{"formula": "3R-WS2", "sg": "R3m, No. 160", "case": "two-dimensional (2D) nanosheet, 4-layer stack", "observed": "WS2 (R3m): ionisation energy 5.74 eV (film, 1 layer)", "xc": "r2SCAN", "remark": "doubtful", "ionization energy [eV]": 5.09}
{"formula": "FeB-type TiB(010) slab", "case": "7.6 Å thin film", "xc": "PBEsol", "surface energy [J/m²]": 3.48}
{"formula": "Heusler VMn2Al(110) slab", "case": "6.1 Å thin film", "xc": "SevenNet-0 (machine-learned potential)", "surface energy [J/m²]": 2.29}
{"formula": "NbWO4", "sg": "Cmmm, No. 65", "xc": "r2SCAN", "volume [Å³ per atom]": 11.4}
{"formula": "Fe2SeTe", "sg": "P4mm", "case": "sheet, 4 layers", "xc": "rev-vdW-DF2", "calculated band gap [eV]": 0.00}
{"formula": "ordered Ga0.6Al0.4As(010) slab", "sg": "Cm, No. 8", "case": "8.1 Å thin film", "xc": "PBEsol", "surface energy [J/m²]": 0.72}
{"formula": "AlGaN2", "case": "sheet", "xc": "vdW-DF-cx", "electron affinity [eV]": 2.66}
{"formula": "P2S3", "sg": "P-1", "case": "sheet, 2 layers", "xc": "LDA", "ionization energy [eV]": 5.69}